First-principles data

Ga2AuCoLa (P4/nmm, no. 129) by optPBE-vdW → DOS within ~0.2 eV of EF 0.862 states/eV per atom
CoCaF5 (C2/m, no. 12), ε_biax = -3% in the (001) plane by PBEsol+DMFT → largest paramagnetic-state d-shell local moment at long times 3.791 Bohr magnetons, maximum short-time (τ = 0) d-shell moment 3.815 Bohr magnetons
Ta2CN (P4/mmm, no. 123) by r2SCAN → formation energy per atom -0.86 eV per atom
Al2Cu2PtRu (Fmm2, no. 42) by r2SCAN → DOS within ~0.2 eV of EF 0.479 states/eV per atom
FeTa6Sb2 (P-62m, no. 189) by HISS → DOS within ~0.2 eV of EF 0.389 states/eV per atom
Zn4BeMgS6 (Cm, no. 8), +2% axial strain along [100] at fixed cross-section by r2SCAN → electron effective mass m* 0.24 m0
ScOI (C2/m) by r2SCAN+D3(BJ) → calculated band gap 2.32 eV
In4BNAs4 (R3m, no. 160) by r2SCAN → formation energy per atom 0.03 eV per atom
titania-B, +1% uniaxial strain parallel to [100] by PBEsol → electron effective mass m* 2.03 m0 [experimental value: unstrained TiO2 (anatase, I41/amd): electron mass 1 m_e (smallest effective mass, slightly oxygen-deficient)]
PtZrS4 (P2/m, no. 10), +1% axial strain along [001] at fixed cross-section by r2SCAN+D3(BJ) (remark: doubtful) → hole effective mass mh* harmonically averaged over directions 0.681 m0
C8H10ClN3O (P-1, no. 2), at p = 1.5 GPa by rVV10 → average volume per atom 9.2 Å3/atom [experimental value: C8H10ClN3O (P-1) at ambient pressure: volume 10.06 Å³/atom (150 K, diffraction)]
monoclinic hafnium dioxide, ε_biax = -1.5% in the (001) plane by PBEsol → calculated direct band gap 4.067 eV [experimental value: unstrained HfO2 (monoclinic, P21/c): smallest direct gap 5.61 eV (powder, 300 K, diffuse reflectance)]
Ag3ZnTi4Zr4 (I4mm, no. 107) by HSE06 → formation energy per atom -0.06 eV per atom
C30H36Br2N2O4 (P-1, no. 2) by r2SCAN+D3(BJ) → lowest zone-center optical phonon frequency (negative if imaginary) 29.89 cm⁻¹
C26H12Br4GaS14 (P2_1/m, no. 11), ε_biax = +1.6% in the (001) plane by HSE03 → calculated band gap 0.00 eV
delafossite LaCuO2 (R-3m), +1.5% biaxial strain in the (11-20) plane by HSE06 → average volume per atom 18.4 Å3/atom [experimental value: unstrained LaCuO2 (R-3m): volume 18.10 Å³/atom (diffraction)]